Calculated properties

Formula, Symmetry, Case, Method, Volume [Å³/atom], observed
δ-hafnium nitride, -, -, r2SCAN, 11.5, volume 11.53 Å³/atom (diffraction)
lanthanum scandate, P63/mmc, +1% strain applied along the [0001] axis, PBEsol, 14.8, unstrained LaScO3 (Pnma): volume 13.31 Å³/atom (diffraction)
YSc2InN4, P4mm, under an applied pressure of 5 GPa, MACE-MPA-0 (machine-learned potential), 12.5, -
GeSi2O6, C222, -, LDA, 14.1, -